Computed values

Formula  Space group  Case  measured  Theory  Remark  Result
Li3ErCl6  P321  -  -  HSE06 hybrid DFT  4f levels left out  calculated energy gap 6.65 eV
BC2ScTm  I4mm, tetragonal  -  -  r2SCAN meta-GGA  -  volume per atom 12.8 Å³/atom
lead magnesium zirconium fluoride (PbMgZrF8)  C2/c, monoclinic  -  -  r2SCAN meta-GGA  -  volume per atom 11.8 Å³/atom
intermetallic Au2Al(111)  Fm-3m, cubic  -  -  r²SCAN+rVV10  -  surface energy σ 1.05 J/m^2
mercury tantalum oxide (HgTa2O6)  P-31m, trigonal  (0001) slab  -  r²SCAN+rVV10  -  IP 7.10 eV
CsCu4Se2Te  P4/nmm, tetragonal  -  -  r2SCAN meta-GGA  -  volume per atom 22.1 Å³/atom
intermetallic NpCu4Al8  I4/mmm, tetragonal  H interstitial defect (H_i)  -  r2SCAN meta-GGA  -  binding energy Eb of one inserted H atom -0.64 eV; partial atomic volume of a single added H atom 2.2 Å^3; change in total magnetic moment of the cell on adding one H atom 0.00 Bohr magnetons
CuN2P  R-3m, rhombohedral  -  -  HSE06 hybrid DFT  -  calculated energy gap 1.60 eV
intermetallic YRhZn(102)  Pnma, orthorhombic  -  -  r²SCAN+rVV10  -  work function Φ 3.54 eV
BP, doped with 10^19.6 cm⁻³ Be, grown at 1100 °C with anion share 0.5  -  -  -  Ours   (r²SCAN)  -  log10 of the hole concentration in cm⁻³ 19.60; acceptor binding energy 0.0727 eV; log₁₀(solubility/cm⁻³) 19.13; supersaturation expressed as a chemical potential difference 0.247 eV
B1 thorium monoselenide  -  -  -  r2SCAN meta-GGA  -  ΔHf -1.72 eV per atom
magnesium titanium oxide (Mg2TiO3)  P63/mmc, hexagonal  -  -  HSE06 hybrid DFT  -  calculated energy gap 1.90 eV
palmierite-type strontium orthovanadate  -  -  volume = 14.10 Å³/atom (diffraction)  r2SCAN meta-GGA  -  volume per atom 14.1 Å³/atom
ordered Mg0.75Zn0.25O  I4/mmm, tetragonal  -  -  r2SCAN meta-GGA  -  mass density 4.46 g/cm^3; E_hull (compound itself excluded from the hull) 22 meV per atom; crystal binding energy relative to isolated atoms 4.86 eV per atom
thorium oxysulfide (ThOS)  P4/nmm, tetragonal  -  optical gap = 2.22 eV (at an unstated temperature, by optical absorption, on a single crystal)  HSE06 hybrid DFT  -  calculated energy gap 2.00 eV
lead diselenide (PbSe2)  I4/mcm, tetragonal  -  -  r²SCAN+rVV10  -  net spin moment 0.00 μ_B/atom